DFT results

[GGA-PBEsol] MnPt7 [I4/mmm], under uniaxial strain of +1.5% in the [110] direction, other dimensions fixed: average nearest-neighbor distance = 2.733 Å, minimum distance from Mn to its nearest neighbors = 2.726 Å, maximum distance from Mn to its first-shell neighbors = 2.792 Å
[HSE] MgGa2SnN4 [Fmm2]: V/N = 13 Å³/atom
[SG4] Ru4CuGa5 [P4/mmm]: average DOS within approximately ±0.2 eV of the Fermi level = 0.627 states/eV per atom
[GGA-PBEsol] Cs2AgBiBr6 (cesium silver bismuth bromide) [Fm-3m], (001)-plane biaxial strain: +1.2%: D_calc = 4.962 g/cc, average nearest-neighbor distance = 3.010 Å, minimum distance from Ag to its nearest neighbors = 2.707 Å, maximum distance from Ag to its first-shell neighbors = 2.804 Å, strain perpendicular to the (001) plane = -0.873 %
[r²SCAN] AuCu2GeTe4 [P1]: average DOS within approximately ±0.4 eV of the Fermi level = 0.408 states/eV per atom, energy per atom referenced to the I-42m atomic arrangement = 3.180 meV per atom
[r²SCAN] Fe (iron) [Fm-3m], uniaxial strain ∥ [111]: +1.5% (remark: doubtful): V/N = 12 Å³/atom [experiment: unstrained Fe (Fm-3m): volume 11.58 Å³/atom (diffraction)]
[DFT-LDA] Nb3Ru4In [R-3m] (remark: doubtful: it includes the strain energy of another functional's geometry): E_f = -0.2 eV atom⁻¹
[r²SCAN+rVV10] CdSnMg2O4 [Pmm2]: median of the optical transition energies = 4.591 eV
[GGA-PBEsol] Sc2IrNi2Pt [C2/c], [001]–[010] shear strain: +2.25%: calculated VBM–CBM gap = 0.0 eV
[PET-OMat-S (machine-learned potential)] hexagonal lanthanum oxide [P-3m1], uniaxial strain ∥ [11-20]: -1%: ΔE vs. the undeformed cell = 0.372 meV per atom, uniaxial stress (tension positive) = -0.728 GPa
[TM] CoGaAl2 [Cmcm], -3% biaxial strain in the (010) plane: average DOS within approximately ±0.2 eV of the Fermi level = 0.325 states/eV per atom
[r²SCAN] VO2 (vanadium dioxide) [Pbcn]: D_calc = 4.723 g/cc, average nearest-neighbor distance = 1.827 Å, lattice parameter a = 4.463 Å, b lattice parameter = 5.376 Å, cell length c = 4.862 Å, average distance from the V site to its 6 nearest neighbors = 1.934 Å [experiment: VO2 (monoclinic, P21/c): density 4.65 g/cm³ (X-ray density)]
[GGA-PBEsol] Mg3YTe4 [Cmmm]: lattice parameter a = 8.593 Å, b lattice parameter = 12.02 Å, cell length c = 4.160 Å, D_calc = 5.198 g/cc, average nearest-neighbor distance = 2.965 Å
[MACE-MPA-0 (machine-learned potential)] MnCo5Ga4 [P4/mmm]: bulk modulus B = 172 GPa
[HSE] FeTi2Si2 [Immm], +3% shear strain between [001] and [010]: average DOS within approximately ±0.2 eV of the Fermi level = 0.488 states/eV per atom, ΔE vs. the undeformed cell = 4.679 meV per atom, shear component of the stress tensor = 3.730 GPa
[PET-MAD-S 1.6 (machine-learned potential)] ordered In0.25Ga0.75P0.75Sb0.25 [P3m1]: E_f = -0.3 eV atom⁻¹
[DFT-LDA] AgAu2PdIn2 [P3m1]: average DOS within approximately ±0.2 eV of the Fermi level = 0.282 states/eV per atom
[PET-OMat-S (machine-learned potential)] In3Ga2BSb6 [P3m1], -1% biaxial strain in the (11-20) plane: V/N = 31 Å³/atom
[HSE] Pt3PbSb2 [Cmcm]: average DOS within approximately ±0.4 eV of the Fermi level = 0.394 states/eV per atom
[MACE-MPA-0 (machine-learned potential)] Y2HfTaZn12 [P-6m2]: E_f = -0.2 eV atom⁻¹
[GGA-PBEsol] CdCoAl4O8 [F-43m] (remark: without LO-TO splitting): ω_max(Γ) = 812 cm⁻¹
[r²SCAN] Cs2BaIrO4 [I-4m2] (remark: not the ground state): magnetic moment = 0.0 Bohr magnetons per atom
[r²SCAN] ordered Sr0.5Ca0.5PdGa2Si [C2]: lattice parameter a = 5.972 Å, b lattice parameter = 10.67 Å, cell length c = 5.896 Å, D_calc = 5.974 g/cc, average nearest-neighbor distance = 2.625 Å, lattice parameter β (conventional cell) = 91.19 degrees
[HSE] Sr2BiSbO6 [R-3], external pressure of 4 GPa: V/N = 14 Å³/atom
[r²SCAN+rVV10] Si2Se3 [P-31m]: V/N = 22 Å³/atom
[r²SCAN] Tl3SeO4F [I4/mcm], uniaxial strain ∥ [001]: +1.2%: calculated VBM–CBM gap = 3.3 eV
[BEEF-vdW] C6H2B2Cl2Se4 [P-1], (001)-plane biaxial strain: -1%: CBM effective mass = 1.20 m₀
[HSE] CaNb2In4 [I4/mmm]: bulk modulus B = 94 GPa
[SevenNet-l3i5 (machine-learned potential)] Co2C (dicobalt carbide) [Pnnm], uniaxial strain ∥ [001]: -0.8%: ΔE vs. the undeformed cell = 0.328 meV per atom, uniaxial stress (tension positive) = -1.434 GPa
[r²SCAN+SOC] TiCrB4 [P6/mmm]: average DOS within approximately ±0.4 eV of the Fermi level = 0.441 states/eV per atom
[SevenNet-l3i5 (machine-learned potential)] Pb2HgSnTe4 [P2/m]: E_f = -0.3 eV atom⁻¹
[MACE-MPA-0 (machine-learned potential)] Sn2Cd3S3Se2 [Imm2]: V/N = 31 Å³/atom